First-principles data

crystal & space group & case & theory & remark & result & experiment \\
\hline
AlBr$_3$ (aluminum bromide) & #14 & - & GGA-PBEsol & it relaxed far from the starting structure & ΔE$_f$ -1.06 eV/atom & formation enthalpy = -527.2 kJ/mol (monoclinic, 298 K) \\
GdFe$_3$(BO$_3$)$_4$ (gadolinium iron borate) & #155 & using the r2SCAN+U-optimized structure & CAM-B3LYP & - & calculated direct band gap 6.95 eV & - \\
Li$_2$O (lithium oxide) & #225 & - & r²SCAN0 & - & ΔE$_f$ -2.01 eV/atom & formation enthalpy = -142.6 kcal/mol, or -2.061 eV/atom (anti-fluorite, 298 K) \\
zircon-type cerium vanadate & - & - & GGA-PBEsol & - & modulus of elasticity in shear (isotropic) 43.0 GPa; orientation-averaged Young's modulus 115 GPa; isotropic Poisson's ratio 0.342; elastic stiffness c11 216 GPa; elastic stiffness c12 37.3 GPa; elastic stiffness c13 80.0 GPa & - \\
NaCl-type ytterbium monosulfide & - & - & PBE+D3 & the same as without the splitting, since it is a metal in PBE+D3 & highest zone-center phonon frequency with LO-TO splitting 239 1/cm & zone-centre LO phonon = 272 cm⁻¹ (IR) \\
As2 Na2 O1 Ti2 & #139 & - & r²SCAN & - & calculated direct band gap 0.31 eV & - \\
In1 P1 S4 & #82 & - & HSE06+D3 & - & ΔE$_f$ -0.47 eV/atom & - \\
BaGd$_2$CuO$_5$ (Gd211) & #62 & - & r²SCAN & - & spin magnetic moment of Gd 6.87 Bohr magnetons; spin magnetic moment of Cu 0.62 Bohr magnetons & - \\
NbI$_5$ (niobium pentaiodide) & #2 & - & vdW-DF-cx & - & lattice parameter a 6.956 Å; b 7.530 Å; lattice constant c 10.219 Å; lattice angle α 109.01 °; β angle 90.85 °; lattice angle γ 116.39 ° & a = 7.591, b = 10.322, c = 6.977 Å (X-ray diffraction, on the paper's own axes) \\
chalcopyrite ZnGeP2 & I-42d & - & rev-vdW-DF2, under hydrostatic pressure & - & bulk modulus K 77 GPa & bulk modulus = 79 GPa (energy-dispersive x-ray diffraction in a diamond anvil cell) \\
B1 potassium bromide & - & - & HSE06+D3 & - & calculated energy band gap 5.76 eV & band gap = 7.4 eV \\
cesium erbium zinc selenide CsErZnSe$_3$ & #63 & lattice parameters and atomic positions from r2SCAN+rVV10 & TASK & 4f levels left out & calculated energy band gap 3.55 eV & optical gap = 2.56 eV (for the face normal to the 10.9 Å axis, at an unstated temperature, by optical absorption, on a single crystal) \\
orthorhombic strontium plumbate & - & - & r²SCAN & - & cohesive energy 4.56 eV/atom & - \\
rubidium indium sulfide RbInS$_2$ & #15 & - & rev-vdW-DF2 & - & volume per atom 29.7 Å^3/atom & volume = 29.33 Å³/atom (diffraction) \\
BaZnOS (barium zinc oxysulfide) & #63 & single point on the r2SCAN geometry & DD-r²SCANH with spin-orbit coupling & - & calculated energy band gap 4.09 eV & band gap = 3.9 eV (powder, diffuse reflectance) \\
Hf-Au compound Hf$_2$Au & #139 & - & r²SCAN+rVV10 & - & ΔE$_f$ -0.46 eV/atom & - \\